DFT results

1. Fe3Ta2La(110) surface [No. 123], 4.3 Å film: HISS magnetic moment per atom 0.6 μB/atom
2. Pt3Ni2Pd4 [No. 42]: vdW-DF-cx magnetic moment per atom 0.3 μB/atom
3. Ir2FeMg(110) surface [No. 225], 8.5 Å film: PBEsol magnetic moment per atom 0.8 μB/atom
4. Ni2Fe3Mn2(100) surface [No. 12], 14.8 Å film: HSE06 (remark: not the ground state) magnetic moment per atom 2.5 μB/atom
5. Co8V(110) surface [No. 139], 20.9 Å film: r2SCAN (remark: doubtful) magnetic moment per atom 1.3 μB/atom
6. Ni5Pt2Fe2 [No. 12]: PBEsol magnetic moment per atom 1.1 μB/atom
7. CoCdOS [No. 129]: HISS magnetic moment per atom 0.7 μB/atom
8. Co6BSn2(111) surface [No. 225], 17.2 Å film: r²SCAN+rVV10 magnetic moment per atom 0.8 μB/atom
9. ZnNi2SrF8 [No. 65]: HSE06 magnetic moment per atom 0.3 μB/atom
10. Al6NiFe5(010) surface [No. 65], 12.1 Å film: PBEsol magnetic moment per atom 0.3 μB/atom
11. Cu2Ti(10-10) surface [No. 194], 8.3 Å film: HSE06 magnetic moment per atom 0.6 μB/atom
12. MgMnAu2, (110) film, about 9 Å thick: r2SCAN magnetic moment per atom 1.1 μB/atom
13. Al5Co2(11-20) surface [No. 166], 6.9 Å film: BEEF-vdW magnetic moment per atom 0.3 μB/atom
14. ZnAgGd2 [No. 123]: BEEF-vdW magnetic moment per atom 3.7 μB/atom
15. double perovskite CrCa2SbO6: PBEsol magnetic moment per atom 0.3 μB/atom; vs experiment: saturation moment per atom 0.236 μB (powder, 5 K, magnetometry)
16. CrCuBaTe3(010) surface [No. 11], 10.5 Å film: r2SCAN magnetic moment per atom 0.5 μB/atom
17. Co8N(111) surface [No. 225], 12.3 Å film: r2SCAN magnetic moment per atom 1.5 μB/atom
18. VTiO4 [No. 51]: HISS magnetic moment per atom 0.2 μB/atom
19. RuK2Cl4Br2(100) surface [No. 139], 10.4 Å film: r2SCAN magnetic moment per atom 0.2 μB/atom
20. InPt4, (100)-cut slab, about 9 Å thick ({310} on the underlying cubic axes), with Ni for the outermost Pt: HSE06 magnetic moment per atom 0.3 μB/atom
21. Al7Co2Fe2(010) surface [No. 12], 11.1 Å film: r2SCAN magnetic moment per atom 0.5 μB/atom
22. Pt3Pd3Co4Fe2 [No. 8]: r2SCAN magnetic moment per atom 1.3 μB/atom
23. Cu5Ni(10-10) surface [No. 164], 6.5 Å film: LDA magnetic moment per atom 0.0 μB/atom
24. Sn4Mn4Y2La [No. 71]: HSEsol magnetic moment per atom 1.5 μB/atom